{"formula": "Ga4In2AuAgLa2", "sg": "No. 5", "case": "+0.8% (001) biaxial strain", "xc": "PBEsol", "density of states N(E) averaged over approximately EF ± 0.2 eV [states/eV per atom]": 0.297, "strain energy Es [meV atom⁻¹]": 1.395, "mean in-plane stress (negative in compression) [GPa]": 1.175}
{"formula": "C1b RhMnSb", "xc": "HSE06", "total magnetic moment per atom [μB per atom]": 1.31, "observed": "saturation moment per atom = 1.21 μB (C1_b half-Heusler)"}
{"formula": "FeRuHfSc", "sg": "No. 216", "xc": "PBEsol", "density of states N(E) averaged over approximately EF ± 0.2 eV [states/eV per atom]": 0.884, "mean Fermi speed [10⁵ m/s]": 3.688, "VRH shear modulus G [GPa]": 78.61, "Hill-averaged Young's modulus [GPa]": 204.7, "C11 [GPa]": 311.9, "C12 [GPa]": 102.6}
{"formula": "KGaO2", "sg": "I-42d", "xc": "LDA", "electron band mass [m_0]": 0.39}
{"formula": "Cd2Mg2KAs3", "sg": "No. 166", "xc": "HSE06", "volume [Å³/atom]": 25.9}
{"formula": "SnNiBaSb", "sg": "No. 63", "xc": "PBEsol", "Debye temperature (elastic) [K]": 232.0}
{"formula": "Ti2Zr3Mg", "sg": "No. 123", "xc": "WC", "calculated energy band gap [eV]": 0.00}
{"formula": "Ga3In2P2As3", "sg": "No. 44", "case": "+2% (001) biaxial strain", "xc": "HSE06", "remark": "without LO-TO splitting", "highest phonon wavenumber at q = 0 (without LO–TO splitting) [cm^-1]": 342}
{"formula": "ordered LaTe0.5S0.5", "sg": "No. 160", "xc": "WC", "remark": "doubtful: the average over energy may be far from the value at the Fermi level itself, and can even change the other way", "density of states N(E) averaged over approximately EF ± 0.2 eV [states/eV per atom]": 0.236}
{"formula": "AuNa3Se2", "sg": "No. 167", "xc": "PBEsol", "εs": 8.6}
{"formula": "B19 nitinol", "sg": "No. 51", "xc": "LDA", "density of states N(E) averaged over approximately EF ± 0.4 eV [states/eV per atom]": 1.109}
{"formula": "GaN (gallium nitride)", "sg": "No. 136", "xc": "Stillinger-Weber (force field)", "volume [Å³/atom]": 12.6, "observed": "GaN (P63mc): volume = 11.52 Å³/atom (diffraction)"}
{"formula": "InAg2Au3", "sg": "No. 187", "xc": "PET-OMat-S (machine-learned potential)", "C44 [GPa]": 29.17, "Poisson's ratio from the Hill-averaged bulk and shear moduli": 0.407, "polycrystalline P-wave velocity [km s⁻¹]": 2.917, "polycrystalline transverse sound velocity [km s⁻¹]": 1.153, "Debye temperature (elastic) [K]": 146.1}
{"formula": "GaAuZr", "sg": "No. 216", "xc": "PBEsol", "remark": "doubtful: two programs disagree under PBEsol", "volume [Å³/atom]": 20.1}
{"formula": "Sn6STe5", "sg": "P-3m1", "case": "on the lattice of Pb6STe5", "xc": "r2SCAN", "frequency of the lowest Γ-point optical mode (negative values denote imaginary frequencies) [cm^-1]": -95.36}
{"formula": "In2Ir", "sg": "No. 12", "case": "+4.5% (001) biaxial strain", "xc": "HISS", "volume [Å³/atom]": 20.5}
{"formula": "TaNbWSi6", "sg": "Fmm2", "xc": "HSE12s", "calculated energy band gap [eV]": 0.00}
{"formula": "CsHI2", "sg": "No. 140", "xc": "HSE06", "bulk modulus [GPa]": 7}
{"formula": "Bi2CaBaO4I2", "sg": "No. 38", "xc": "HSE06", "calculated energy band gap [eV]": 3.83}
{"formula": "RhRb3H6", "sg": "No. 225", "case": "uniaxial [110] strain of -2.4%", "xc": "PBEsol+DMFT", "largest long-lived d-shell local moment in the paramagnetic state [μ_B]": 0.000, "highest instantaneous on-site magnetic moment of the d electrons [μ_B]": 1.054}
{"formula": "SrBaNa2P2", "sg": "No. 115", "xc": "r2SCAN", "electron band mass [m_0]": 0.25}
{"formula": "W3In", "sg": "Pm-3n", "xc": "HSE12s", "calculated energy band gap [eV]": 0.00}
{"formula": "ZnReNb2", "sg": "No. 123", "xc": "HSE06", "remark": "without LO-TO splitting", "highest phonon wavenumber at q = 0 (without LO–TO splitting) [cm^-1]": 242}
{"formula": "CuYOTe", "sg": "No. 129", "case": "5 GPa", "xc": "r2SCAN", "remark": "without LO-TO splitting", "highest phonon wavenumber at q = 0 (without LO–TO splitting) [cm^-1]": 514}